crystal	symmetry	experiment	functional	remark	result
ThYP₂	I4₁/amd, no. 141	-	phonons alone in r2SCAN, at 300 K	-	mean free path of conduction electrons at room temperature with the r2SCAN meta-GGA 12.2 nm
WOCl2	C2/m	WOCl2 (phase not stated): formation enthalpy -648 kJ/mol (298 K)	r2SCAN+rVV10	-	ΔHf -1.53 eV/atom
AgCdN₃O₆	C2, no. 5	-	at 0 K, r2SCAN	-	largest clamped electro-optic coefficient 1.10 pm/V; highest clamped EO figure of merit n³r 5.3 pm/V; maximum clamped electro-optic figure of merit n³r/ε (ε along the field) 1.11 pm/V
Na₂SbAsF₁₂	R-3, no. 148	-	r2SCAN	-	net magnetization 0.00 μB per atom
TiZnNa₂O₄	P2/c, no. 13	-	r2SCAN, of the electrons alone, at long wavelengths	-	n 2.012; n_max − n_min 0.373
SiICl	C2/m, no. 12	-	r2SCAN	-	ΔHf -0.72 eV/atom
SmSbO₄	P2₁/c, no. 14	-	HSE06	4f levels left out	calculated bandgap 4.24 eV
SnBaGe₃O₉	P-6c2, no. 188	-	r2SCAN	-	density 4.79 g/cm^3; E_hull (compound itself excluded from the hull) 7 meV atom⁻¹; cohesive energy Ec 5.13 eV/atom
anti-K2NiF4-type Ba₄Sb₂O	-	volume 33.55 Å³/atom (diffraction)	r2SCAN	-	atomic volume 36.5 Å3/atom
AlGaAs₂	P3m1, no. 156	-	GW (G₀W₀@r2SCAN)	-	calculated bandgap 2.01 eV
KNbTeS	P63mc	-	r2SCAN	-	density 5.04 g/cm^3; E_hull (compound itself excluded from the hull) 132 meV atom⁻¹; cohesive energy Ec 4.17 eV/atom
CaSeO₂	P1, no. 1	-	PBEsol, quasi-harmonic to first order	-	direction-averaged linear CTE at room temperature from PBEsol 21.1 ×10⁻⁶ K⁻¹; mode-averaged Grüneisen parameter at room temperature calculated with the PBEsol functional 0.95
Sr2ScAsO6	Fm-3m	-	r2SCAN, of the electrons alone, at long wavelengths	-	n 2.009; n_max − n_min 0.000
Al₅Ni₃Mo₄B₄	Pmmm, no. 47	-	a learned potential, Reuss's bound at 300 K, on a structure that the potential relaxed and DFT didn't	-	Reuss-averaged bulk modulus BR at room temperature (ML potential) 197.2 GPa
Hg₂GeSe₄	Pc, no. 7	Hg2GeSe4 (I-4): band gap 1.17 eV (powder, UV-vis diffuse reflectance)	HSE06	-	calculated bandgap 1.24 eV
SbIF₂	Amm2, no. 38	-	rev-vdW-DF2	-	density 4.58 g/cm^3; E_hull (compound itself excluded from the hull) 106 meV atom⁻¹